Calculations on Cd4SeTe5Zn2 (P3m1) (-3% equibiaxial strain in (0001)) with r²SCAN yield a computed minimum direct energy gap of 0.887 eV.
Calculations on InS (Pnnm) (+1% equibiaxial strain in (001), other strain components zero) with MACE-MPA-0 (machine-learned potential) yield an energy difference ΔE with respect to the unstrained lattice of 1.507 meV atom⁻¹ and a ⟨σ∥⟩ (tension positive) of 0.948 GPa.
With HSE06, we obtain for VNb4N5 (P-6m2) a formation enthalpy of -1.25 eV per atom.
Calculations on AuPdZn (I4mm) (+1.5% equibiaxial strain in (001)) with r2SCAN+SOC yield a volume of 15.1 Å3/atom.
With r²SCAN, we obtain for AlSc2Zn (P4/mmm) (+1% equibiaxial strain in (110)) a D(E) averaged from about 0.2 eV below to about 0.2 eV above EF of 0.577 states/eV per atom, an average electron speed at the Fermi level of 3.846 10⁵ m/s, an energy difference ΔE with respect to the unstrained lattice of 2.323 meV atom⁻¹ and a ⟨σ∥⟩ (tension positive) of 1.877 GPa.
Calculations on CrCdGaF6 (P312) with r²SCAN yield a formation enthalpy of -2.52 eV per atom.
With HSE06, we obtain for CoSi (Pnma) (remark: without LO-TO splitting) a highest phonon wavenumber at q = 0 (without LO–TO splitting) of 439 cm⁻¹. Measurements on CoSi (B20 cubic, P213) find a highest zone-centre phonon of 423.4 cm⁻¹ (single crystal, 40 K, inelastic neutron scattering).
Calculations on PbSSeSn (Pmm2) (+3% equibiaxial strain in (100), other strain components zero) with r²SCAN yield a min. optical phonon freq. at Γ (imag. as negative) of -129.4 cm⁻¹.
Calculations on AlCa2Tl3 (Cm) with r²SCAN yield a volume of 27.1 Å3/atom.
With N12, we obtain for FNdSe (Cmme) (at the lattice parameters of NdTeF) a largest local spin magnetic moment μ_spin of 3.094 μ_B.
With PET-OMAD-S (machine-learned potential), we obtain for Mg3Y (Pm-3m) (remark: without LO-TO splitting) a highest phonon wavenumber at q = 0 (without LO–TO splitting) of 219 cm⁻¹.
Calculations on Br2CaClCs (Cmmm) with PBEsol yield a formation enthalpy of -2.20 eV per atom.
Calculations on RhW3 (Pm-3m) with AM05 yield a bulk modulus B0 of 323 GPa.
Calculations on AuCaSb (P63mc) with PBEsol yield an elastic constant C33 of 62.70 GPa, an elastic constant C44 of 39.36 GPa, a ν_VRH of 0.281, a polycrystalline longitudinal elastic wave velocity vl of 3.566 km/s, a polycrystalline shear wave velocity of 1.969 km/s and a Debye characteristic temperature from elastic data of 227.3 K.
With PBEsol, we obtain for Cl6CsNa2Sc (R3) (remark: doubtful) a direction-averaged hole mass mh (harmonic mean) of 4.899 m0.
Calculations on ordered Ba0.5Sr0.5SnN2 (I-4) (+1% uniaxial strain parallel to [110]) with DSH+SOC yield a computed minimum direct energy gap of 2.676 eV.
Calculations on ZrTiPd2Cu2In2 (P-4m2) with vdW-DF3-opt2 yield a D(E) averaged from about 0.2 eV below to about 0.2 eV above EF of 0.478 states/eV per atom.
Calculations on GePRu2Sc (I4mm) with HSE06 yield a bulk modulus B0 of 186 GPa.
With PET-OMAD-S+D3(BJ) (machine-learned potential), we obtain for orthorhombic LaO3Sc (Pnma) a volume of 13.1 Å3/atom. As measured, it has a volume of 13.31 Å³/atom (diffraction).
With HSE06, we obtain for CdPb4SSe4 (I-4m2) a computed band-gap energy of 1.15 eV.
Calculations on NbPdGe (P-6m2) (on the lattice of HfPdGe) with r²SCAN yield a D(E) averaged from about 0.2 eV below to about 0.2 eV above EF of 0.722 states/eV per atom, an average electron speed at the Fermi level of 2.905 10⁵ m/s, a ħω_p (directional average) of 3.651 eV, a basal-plane Drude plasma energy ħω_p of 3.418 eV, a c-axis Drude plasma frequency of 4.076 eV and a direction-averaged ρλ of 13.11 10⁻¹⁶ Ω m².
Calculations on LiBeN (P63/mmc) with r²SCAN yield a formation enthalpy of -1.01 eV per atom.
Calculations on Zr5C2N3 (P-6m2) (on the lattice of Nb5C2N3) with optB86b-vdW yield a D(E) averaged from about 0.2 eV below to about 0.2 eV above EF of 0.496 states/eV per atom.
With PBEsol, we obtain for KNaZr2O6 (Cm) a volume of 13.9 Å3/atom.
With r²SCAN, we obtain for CuNi3Pt2 (C2/m) a mean interatomic distance between platinum and its 12 nearest neighbouring atoms of 2.618 Å and a mean interatomic distance between copper and its 12 nearest neighbouring atoms of 2.606 Å.
With Hartree-Fock+SOC, we obtain for Cs2SeF4Cl2 (I4/m) a computed band-gap energy of 9.82 eV.
Calculations on BaO9Si4 (C2) (at the lattice parameters of PbSi4O9) with PBEsol yield an εs of 10.8.
With r²SCAN, we obtain for Co2Si2TaTi (Amm2) a formation enthalpy of -0.27 eV per atom.
With GLLB-SC, we obtain for MgSe6Zn5 (P3m1) a computed band-gap energy of 2.47 eV.
With Stillinger-Weber (force field), we obtain for ordered CdSe0.25Te0.75 (Pm) a volume of 32.3 Å3/atom.
Calculations on ordered In0.2Ga0.4Al0.4As (Cm) with r2SCAN0 yield a computed minimum direct energy gap of 2.441 eV.
With PBEsol+DMFT, we obtain for RuNiAl2 (Cmmm) a computed band-gap energy of 0.00 eV.